First-principles data

compound	space group	system	expt.	method	result
indium gallium nitride In6GaN7	I-4m2	-	-	PET-MAD-S 1.6 (machine-learned potential)	elastic constant C44 87.71 GPa; Poisson's ratio (Hill average) 0.320; Vickers hardness (empirical estimate) 8.875 GPa
hafnium tungsten silicide HfWSi	Pnma	Sc dopant on a Hf site (Sc_{Hf}), 1 in 8	-	DFT (r2SCAN)	substitution energy 0.1 eV
molybdenum cobalt silicide MoCo3Si5	P3m1	(11-20) facet, 5.7 Å film	-	MGGAC	work function 4.9 eV
copper silicide Cu2Si	P-62m	(10-10) facet, 9.9 Å film	-	PET-MAD-S 1.6 (machine-learned potential)	surface energy 1.3 J/m²
Ti2Ni2Sn intermetallic	P42/mnm	-	-	HSE12s	density of states within about 0.4 eV of the Fermi level 0.381 states/eV per atom
titanite-type CaGe2O5	C2/c	Re dopant on a Ca site (Re_{Ca}), 16.7% Re	-	DD-RSH-CAM	calculated widest gap near the Fermi level 2.313 eV; calculated gap between filled and empty levels 1.810 eV; net spin moment of the cell 3 μB
wurtz-stannite CdAg2SiS4	-	Na dopant on a Cd site (Na_{Cd}), 1 in 4	undoped CdAg2SiS4 (Pmn21): band gap = 2.56 eV (powder, diffuse reflectance)	DFT (LDA)	calculated widest gap near the Fermi level 0.948 eV; calculated gap between filled and empty levels 0.000 eV
cesium nickel sulfide Cs2Ni3S4	P63/mmc	Br dopant on a S site (Br_{S}) (site 1 of 2), 1 in 16	-	DFT (PBEsol)	substitution energy 0.8 eV